Computed values

hexagonal WS2 (tungsten disulphide) (P63/mmc), (0001)-plane biaxial strain: +3% by PBE+D3(BJ) -> V/N 18.3 Å³/atom; vs experimental value: unstrained WS2 (P63/mmc): volume 17.68 Å³/atom (diffraction)
trigonal Mo1 S1 Se1 (P-3m1) by PBE+D3(BJ) -> V/N 18.4 Å³/atom
cubic Al3 B1 N4 (P-43m) by LDA -> V/N 9.0 Å³/atom
TaNb3O8 (C2/m), -2% uniaxial strain along [100] by MACE-MPA-0 (machine-learned potential) -> V/N 12.1 Å³/atom
monoclinic Ga2 In2 Se3 Te1 (Cm), (100)-plane biaxial strain: +3% by PBE+D3(BJ) -> V/N 29.2 Å³/atom
monoclinic C1 Hf1 N1 Ti1 (Cm) by PBE -> V/N 11.1 Å³/atom
orthorhombic Bi1 Cl2 Cu1 S1 (Cmcm) by SevenNet-l3i5+D3(BJ) (machine-learned potential) -> V/N 21.1 Å³/atom; vs experimental value: volume 21.81 Å³/atom (diffraction)
trigonal Ge1 Si1 (P3m1), (0001)-plane biaxial strain: +0.8% by PET-OMAD-S (machine-learned potential) -> V/N 21.5 Å³/atom
rhombohedral ZnSiN2 (zinc silicon nitride) (R3m) by PET-MAD-S 1.6+D3(BJ) (machine-learned potential) -> V/N 10.3 Å³/atom
rhombohedral Al2 As1 P1 (R3m), (0001)-plane biaxial strain: +2% by r2SCAN+D3(BJ) -> V/N 22.1 Å³/atom
tetragonal Ir1 Sc1 Si3 (I4mm), uniaxial strain ∥ [110]: +4.5% by PET-OMat-S (machine-learned potential) -> V/N 16.7 Å³/atom
GdY (R-3m) by PET-OMat-S (machine-learned potential) (remark: not the ground state) -> V/N 32.6 Å³/atom
monoclinic Co1 Hg1 O4 Pd2 (C2/m) by LDA -> V/N 12.3 Å³/atom
orthorhombic Hf3 O8 Zr1 (Pmm2), (100)-plane biaxial strain: +2.25% by PBEsol -> V/N 11.2 Å³/atom
MgAu2SiO4 (P-3m1) by PBE -> V/N 13.8 Å³/atom
monoclinic Se10 Sn3 Zr2 (C2/m) by r2SCAN+rVV10 -> V/N 26.4 Å³/atom
monoclinic Fe1 Mn2 Ni1 (P2/m), (001)-plane biaxial strain: +0.8% by r2SCAN (remark: doubtful) -> V/N 13.2 Å³/atom
orthorhombic SiC (carborundum) (I212121) by r2SCAN -> V/N 11.0 Å³/atom; vs experimental value: SiC (51-layer polytype, R3m): volume 10.34 Å³/atom (diffraction)
rhombohedral Mn2 O6 Ti1 Zr1 (R3), (0001)-plane biaxial strain: +1.2% by MACE-MPA-0 (machine-learned potential) (remark: not the ground state) -> V/N 12.4 Å³/atom
CdSnO3 (C2/m), +2% biaxial strain in the (001) plane by LDA -> V/N 13.7 Å³/atom
rhombohedral Ga1 In1 S3 (R3c), (0001)-plane biaxial strain: +1.6% by PBE -> V/N 21.2 Å³/atom
rhombohedral Br1 Cl1 K2 (R-3m), (0001)-plane biaxial strain: +1% by LDA -> V/N 30.2 Å³/atom
monoclinic Mo1 Si8 W3 (C2/m) by PBEsol -> V/N 13.4 Å³/atom
hexagonal Bi2 Ga1 In1 O6 (P-6m2) by PBEsol -> V/N 14.4 Å³/atom